With PBE+D3, we obtain for KI (potassium iodide) in Fm-3m, cubic a C33 of 33.6 GPa, a C44 of 3.3 GPa and a C66 of 3.3 GPa. In experiments on it, the C44 is 3.8 GPa (single crystal, 298 K).

With vdW-DF-cx, we obtain for B33 ZrNi in Cmcm a cell volume per atom of 16 Å3/atom. In the lab, it shows a volume of 16.65 Å³/atom (diffraction).

Calculations on Cr5Ge3 in I4/mcm, tetragonal with HSE06+D3 yield a ΔEf of -0.1 eV atom⁻¹.

Calculations on Ni2Si (dinickel silicide) in Pnma, orthorhombic with r2SCAN+D4 yield a unit cell dimension a of 4.908 Å, a cell length b of 3.689 Å and a lattice constant c of 6.988 Å. Experiment gives it a = 7.061, b = 4.992, c = 3.741 Å (orthorhombic Co2Si-type, 300 K, Pbnm setting, powder x-ray diffraction, on the paper's own axes).

With r2SCAN0, we obtain for CuAs2O4 (copper(II) metaarsenite) in P4_2/mbc, tetragonal a bulk modulus K of 39 GPa.

With B3LYP, we obtain for zinc-blende mercury selenide a C33 of 54.1 GPa, a C44 of 23.1 GPa and a C66 of 23.1 GPa. Measurements on it find a C44 of 22.7 GPa (zinc blende, 292 K, ultrasound).

Calculations on InBr (indium(I) bromide) in Cmcm, orthorhombic with PET-OMat (a learned potential that was trained on PBE), at its own relaxed structure and not DFT's yield a ΔEf of -0.7 eV atom⁻¹. In the lab, it shows a formation enthalpy of -175.3 kJ/mol, or -0.9084 eV/atom (298.15 K).

With r2SCAN+D4, we obtain for BaFeSi4O10 in P4/ncc a unit cell dimension a of 7.520 Å and a lattice constant c of 16.121 Å. As measured, BaFeSi4O10 (P4/ncc) has a = 7.495, c = 16.05 Å (gillespite, X-ray diffraction).

Calculations on kesterite copper zinc germanium selenide with optB86b-vdW yield a unit cell dimension a of 5.630 Å and a lattice constant c of 11.163 Å. In the lab, it shows a = 5.61 Å (X-ray diffraction).

With rev-vdW-DF2, we obtain for rock-salt NbC in Fm-3m a long-wavelength transverse optical (TO) phonon frequency of 529 cm⁻¹. As measured, it has a zone-centre TO phonon of 17 THz (zone-centre optical mode, TO and LO not distinguished).

Calculations on MoF5 (molybdenum pentafluoride) in C2/m, monoclinic with r2SCAN0 yield a net magnetization of 0.0 μ_B/atom.

Calculations on AlO(OH) (aluminum oxyhydroxide) in Pmn2_1, orthorhombic with LDA yield a ΔEf of -2.7 eV atom⁻¹. In the lab, AlO(OH) (boehmite, Cmcm) shows a formation enthalpy of -1000 kJ/mol (298 K).

With PBE, we obtain for marcasite iron ditelluride a net magnetization of 0.0 μ_B/atom.

Calculations on RbAg2SbS4 in P3_221, trigonal with r2SCAN yield a cohesive energy of 3.09 eV atom⁻¹.

Calculations on PdCrO2 in R-3m, rhombohedral with optB86b-vdW (remark: in its own antiferromagnetic order) yield a net magnetization of 0.0 μ_B/atom.

Calculations on coloradoite (mercury telluride) with r2SCAN yield a long-wavelength transverse optical (TO) phonon frequency of 101 cm⁻¹. In the lab, it shows a zone-centre TO phonon of 14 meV (zincblende, 300 K).

Calculations on 1T-titanium disulfide with r2SCAN+D3 yield a cell volume per atom of 19 Å3/atom. When it is measured, the volume is 18.96 Å³/atom (diffraction).

Calculations on Ca(OH)2 (calcium hydroxide) in P-3m1, trigonal with HSE06+D3, Reuss's bound, as under hydrostatic pressure yield a bulk modulus K of 38 GPa. In the lab, it shows a bulk modulus of 37.8 GPa (powder, static compression).

Calculations on CaGa2O4 (calcium gallate) in Pna2_1, orthorhombic (structure from r2SCAN with the rVV10 vdW correction) with r2SCAN (remark: of the electrons alone, at long wavelengths) yield a refractive index (RI) of 1.82 and a Δn of 0.0444. In the lab, CaGa2O4 (phase not stated) shows a refractive index of 1.778 (at 589 nm, greatest principal value).

With G0W0 from PBE, we obtain for Na2ZnGe2Se6 in I4/mcm, tetragonal (structure from r2SCAN with the rVV10 vdW correction) a computed band gap Eg of 2.5 eV. Experimentally, Na2ZnGe2Se6 (tetragonal) has a band gap of 2.36 eV.

Calculations on SrMgSnSe4 in Fdd2 with BLYP yield a ΔEf of -1.2 eV atom⁻¹.

With r2SCAN+D4, we obtain for cubic perovskite potassium tantalate a cell volume per atom of 13 Å3/atom. In experiments on it, the volume is 12.69 Å³/atom (298 K, diffraction).

Calculations on ZnB12O14(OH)10 in P2_1/c, monoclinic (structure from r2SCAN with the rVV10 vdW correction) with PBE0 yield a computed band gap Eg of 8.7 eV.

With revPBE, we obtain for LuNi2B2C (lutetium nickel borocarbide) in I4/mmm, tetragonal a bulk modulus K of 181 GPa.